DFT results

BaGa2Si2O8 (space group C2/c) by r2SCAN+rVV10 -> cell length a 13.446 Å, cell parameter along the b axis 13.196 Å, lattice constant c 8.711 Å, angle between the a and c axes 100.91 °
alpha-GaTe by r2SCAN+rVV10, corrected for spin-orbit coupling -> computed minimum direct band gap 1.28 eV [expt.: band gap = 1.66 eV (298 K)]
hexagonal CuSe by PBEsol -> cell length a 3.960 Å, lattice constant c 17.179 Å [expt.: a = 3.939, c = 17.25 Å (α, klockmannite, sub-cell, X-ray diffraction)]
RbOs2O6 (space group Fd-3m, No. 227) by LDA -> net magnetic moment μ 0.0 μB per atom
ZrB12 (space group Fm-3m) by optB86b-vdW -> K0 233 GPa [expt.: bulk modulus = 234 GPa (from elastic constants measured at low temperature)]
orthorhombic Ba2SiO4 (space group Pnma, No. 62) by HSEsol -> volume 15 A^3/atom [expt.: volume = 15.84 Å³/atom (diffraction)]
L21 Mn2VAl by rVV10 -> cell length a 5.825 Å [expt.: a = 5.875 Å (L21)]
antifluorite Mg2Ge (space group Fm-3m, No. 225) by PBE -> computed minimum direct band gap 0.95 eV [expt.: smallest direct gap = 1.6 eV (fluorite, Γ15 to Γ1 transition, from optical spectra)]
AgInTe2 (space group I-42d, No. 122) by PBE0 -> computed bandgap 1.6 eV [expt.: band gap = 0.96 eV (chalcopyrite)]
hcp Mg (space group P63/mmc, No. 194) by r²SCAN -> single-crystal elastic constant C33 73.8 GPa, single-crystal elastic constant C44 22.3 GPa, single-crystal elastic constant C66 20.7 GPa [expt.: C33 = 61.55 GPa (hexagonal, single crystal, 298 K), C44 = 16.4 GPa (hcp, single crystal), C66 = 16.9 GPa (hexagonal, single crystal, 298 K)]
tetragonal Na3PS4 by vdW-DF2 -> volume 23 A^3/atom [expt.: volume = 21.44 Å³/atom (300 K, diffraction)]
K2Te (space group Fm-3m), on the r2SCAN+rVV10 structure by G₀W₀@HSE06 -> computed minimum direct band gap 4.25 eV
LBO (LiB3O5), at the r²SCAN equilibrium geometry by evGW0 -> computed minimum direct band gap 10.36 eV [expt.: band gap = 7.75 eV (298 K, direct)]
α-As2Te3 (space group C2/m, No. 12) by rVV10 -> aggregate shear modulus 17.2 GPa, E (polycrystalline average) 42.9 GPa, orientation-averaged Poisson's ratio 0.246, single-crystal elastic constant C11 44.3 GPa, single-crystal elastic constant C12 10.8 GPa, single-crystal elastic constant C13 12.1 GPa
K3SmGa3B12S12I (space group P6322, No. 182), at the r²SCAN equilibrium geometry by r2SCANh (remark: 4f levels left out) -> computed bandgap 3.4 eV [expt.: optical gap = 2.35 eV (diffuse reflectance)]
defect chalcopyrite CdGa2S4 (space group I-4, No. 82), at the r²SCAN equilibrium geometry by DD-r2SCANH with spin-orbit coupling -> computed bandgap 3.9 eV [expt.: band gap = 3.44 eV (defect chalcopyrite, 298 K)]
LaRh (space group Cmcm, No. 63) by r²SCAN -> volume 24 A^3/atom
Ru2Si3 (space group Pbcn, No. 60) by PBEsol -> volume 14 A^3/atom [expt.: volume = 13.45 Å³/atom (diffraction)]
β-K2SO4-type Tl2SeO4 by HSEsol (remark: it relaxed far from the starting structure) -> computed bandgap 4.5 eV
NaOsO3 (space group Pnma, No. 62) by r2SCAN+D4 -> K0 169 GPa [expt.: bulk modulus = 152 GPa (orthorhombic perovskite, synchrotron XRD compression to 41 GPa)]
NaB3O5 (space group P21/c, No. 14) by revPBE -> computed bandgap 5.3 eV
CaO by r2SCAN0 -> volume 14 A^3/atom [expt.: volume = 13.92 Å³/atom (300 K, diffraction)]
Sr2Bi2O5 (space group Pnma), on the r2SCAN structure by DD-r2SCANH with spin-orbit coupling -> computed minimum direct band gap 4.11 eV
TlBiTe2 (space group R-3m) by HSE06 -> computed minimum direct band gap 0.76 eV